Computed values

(100)-oriented WTa2Zr2C5 surface (C2/m), 13.8 Å thick film
functional: GGA-PBEsol
density of states N(E) averaged over approximately E_F ± 0.2 eV: 0.316 states/eV per atom

Zr3CN (Imm2)
functional: DFT-LDA
remark: doubtful: it includes the strain energy of another functional's geometry
energy of mixing ΔE_mix (reference states: Zr3N2 and Zr3C2, both in space group Immm): -20.59 meV atom⁻¹

(110)-oriented WGeAs surface (C2/m), 12.1 Å thick film
functional: HISS+SOC
workfunction: 5.12 eV

ReMo2WS8 (Cm)
functional: rev-vdW-DF2
formation energy from the elements: -0.86 eV atom⁻¹

Hf4GaSnN2 (P-6m2), (11-20) surface, 6.4 Å film
functional: WC
remark: doubtful: it includes the strain energy of another functional's geometry
E_surf: 1.98 J m⁻²

PdTi5 (P4/mmm)
functional: r2SCAN meta-GGA
formation energy from the elements: -0.18 eV atom⁻¹

(100)-oriented NiPd3 surface (I4/mmm), 3.8 Å thick film
functional: vdW-DF-cx
density of states N(E) averaged over approximately E_F ± 0.2 eV: 1.723 states/eV per atom
spin polarization near E_F: -62.79 %
highest spin magnetic moment among all atomic sites: 0.986 μB

Pt5CaSb (P-1), In-on-Sb substitution, site fraction 1/6
functional: GGA-PBEsol
remark: doubtful: the cells may differ in a second way, such as a distortion that only some of them made, so their differences needn't come from the stated change
density of states N(E) averaged over approximately E_F ± 0.4 eV: 0.634 states/eV per atom

Mo2W2STe7 (P1), Bi-on-Te substitution (site 6 of 7), site fraction 1/14
functional: optB88-vdW
remark: doubtful: the moment doesn't fit the electron count, so bands are partly filled on this k-mesh
M_tot per cell: 0.605 μB
highest spin magnetic moment among all atomic sites: 0.122 μB

Al3Fe2Si (Fd-3m), Ga-on-Fe substitution, site fraction 1/8
functional: r2SCAN meta-GGA
remark: doubtful: the average over energy may be far from the value at the Fermi level itself, and can even change the other way
density of states N(E) averaged over approximately E_F ± 0.4 eV: 0.493 states/eV per atom

(100)-oriented AlPt5 surface (C2/m), 5.7 Å thick film
functional: GGA-PBEsol
workfunction: 5.49 eV

CaCuSn (P31m), neutral Sn vacancy, 27-atom cell
functional: r2SCAN meta-GGA
density of states N(E) averaged over approximately E_F ± 0.4 eV: 0.492 states/eV per atom

Pt2Sn2SSe7 (P1), neutral Se on the Pt site (next to 6 Se), 36-atom cell, chemical potentials of the pure elements
functional: TPSS
remark: doubtful: it includes the strain energy of another functional's geometry
E_f: 1.70 eV

(100)-oriented SnMgCs2Te4 surface (I-42m), 9.0 Å thick film
functional: TASK
computed direct band gap: 2.388 eV

(010)-oriented VZnO3 surface (Cmcm), 5.1 Å thick film
functional: HSEsol
highest spin magnetic moment among all atomic sites: 0.757 μB

(110)-oriented CrNb2Ta2N5 surface (I4mm), 4.3 Å thick film
functional: r2SCAN+rVV10
remark: not the ground state
computed band gap: 0.00 eV

VMnRuZn (F-43m), Pd substituting for Ru, 1 in 8
functional: GGA-PBEsol
remark: doubtful
density of states N(E) averaged over approximately E_F ± 0.4 eV: 0.701 states/eV per atom
spin polarization near E_F: -60.87 %
M_tot per cell: 13.45 μB
highest spin magnetic moment among all atomic sites: 2.341 μB

(111)-oriented AlY3 surface (Pm-3m), 5.4 Å thick film
functional: PET-OMat-S (machine-learned potential)
E_surf: 0.90 J m⁻²

(100)-oriented AgW5 surface (Cmmm), 9.1 Å thick film
functional: HSE06 hybrid DFT
computed band gap: 0.00 eV

HgMgS2 (Pmc21)
functional: RS-DDH
computed width of the largest electronic gap close to E_F: 2.307 eV
computed E_LUMO − E_HOMO: 2.307 eV

(110)-oriented Heusler SnPd2Sc surface (Fm-3m), 9.2 Å thick film
functional: r2SCAN meta-GGA
workfunction: 4.00 eV

Ag5Pt (P-6m2), Cu-on-Ag substitution (site 2 of 3), site fraction 1/20
functional: r2SCAN+SOC
remark: doubtful
density of states N(E) averaged over approximately E_F ± 0.4 eV: 0.341 states/eV per atom

ZnCu2Zr2 (P4/mbm), Li-on-Zn substitution, site fraction 1/6
functional: vdW-DF3-opt2
remark: doubtful: it includes the strain energy of another functional's geometry
energy of substitution: 0.97 eV

HgDy (Pm-3m)
functional: r2SCAN meta-GGA
mean atomic volume: 25.9 Å^3/atom
observed: volume = 24.84 Å³/atom (diffraction)